Computed values

Task: estimate the DFT (PBE) result for RbLiBa2Cl6 (space group P4/mmm) (at 3 GPa).
Answer: average electron effective mass 0.60 m0

Task: estimate the DFT (LDA) result for alpha-SnO (space group P4/nmm) (-3% biaxial strain in the (001) plane).
Answer: softest optical mode frequency at q = 0 (negative if unstable) 123.8 1/cm

Q: What does DFT (r2SCAN) give for tetragonal Sn2LaKO6 (space group P4/mmm) (initialized in the P4/mmm phase)?
A: The a is 4.050 Å, the c lattice constant is 8.157 Å, the density is 6.347 g/cc, the average nearest-neighbor distance is 2.183 Å and the shortest Sn–X distance (X any atom) is 2.003 Å.

Task: estimate the DFT (PBE) result for orthorhombic Al3MnY (space group Pnma).
Answer: mean atomic volume 18.4 Å³ per atom

Task: estimate the PET-MAD-S 1.6+D3(BJ) (machine-learned potential) result for trigonal Al3AsSb2 (space group P3m1) (under biaxial strain of -1.5% in the (11-20) plane).
Answer: strain energy 4.618 meV atom⁻¹ and mean in-plane stress σ_∥ (positive = tensile) -1.827 GPa

Task: estimate the DFT (PBE) result for cubic In4ZnCdO8 (space group F-43m) (uniaxial [001] strain of +1.5%).
Answer: mean atomic volume 14.0 Å³ per atom

Q: What does DFT (PBEsol) give for rock-salt holmium antimonide?
A: The mean atomic volume is 28.8 Å³ per atom.
When it is measured, the volume is 28.79 Å³/atom (diffraction).

Q: What does DFT (PBEsol) give for tetragonal AlMoN2 (space group P4/mmm) (remark: without LO-TO splitting)?
A: The ω_max(Γ) is 553 1/cm.

Task: estimate the HSE06@PBE result for GeSi2N4 (space group Imma) (+0.8% biaxial strain in the (001) plane).
Answer: calculated bandgap energy 3.00 eV

Task: estimate the PET-OMAD-S (machine-learned potential) result for CaC2-type strontium carbide.
Answer: mean atomic volume 18.4 Å³ per atom
When SrC2 (I4/mmm) is measured, the volume is 19.09 Å³/atom (diffraction).

Task: estimate the PET-OMat-S (machine-learned potential) result for cubic gallium nitride (GaN) (space group Fm-3m) (lattice fixed to that of AlN).
Answer: polycrystalline longitudinal sound velocity 8.660 km s⁻¹, aggregate shear-wave velocity V_S 4.868 km s⁻¹ and θ_D from elastic constants 792.8 K
Experimentally, unstrained GaN (P63mc) has a longitudinal speed of sound of 7.8 km/s (from the single-crystal elastic constants), a transverse speed of sound of 4.44 km/s (from the single-crystal elastic constants) and a Debye temperature of 608 K.

Task: estimate the r²SCAN+rVV10 result for Ba2RuNbO6 (space group P4/mmm) (at 7.5 GPa).
Answer: N(E) within ~0.2 eV of E_F 0.184 states/eV per atom, DOS spin polarization near E_F -77.54 % and largest local magnetic moment (spin contribution) 0.717 Bohr magnetons

Q: What does DFT (PBEsol) give for trigonal Ga2InScO6 (space group P3m1) (4 GPa)?
A: The a is 3.294 Å, the c lattice constant is 12.05 Å, the density is 5.796 g/cc, the average nearest-neighbor distance is 2.000 Å, the shortest In–neighbor distance in the first coordination shell is 2.175 Å and the distance from indium to the furthest atom in its first coordination sphere is 2.184 Å.

Q: What does DFT (PBEsol) give for tetragonal InBSb2 (space group P-4m2) (uniaxial [001] strain of -1.5%) (remark: doubtful)?
A: The N(E) within ~0.2 eV of E_F is 0.117 states/eV per atom.

Task: estimate the DFT (PBEsol) result for trigonal MgSiNSb (space group P3m1) (uniaxial [0001] strain of -1%).
Answer: softest optical mode frequency at q = 0 (negative if unstable) 113.2 1/cm

Q: What does DFT (PBE) give for hexagonal MoSeTe (space group P63mc)?
A: The average electron effective mass is 0.49 m0.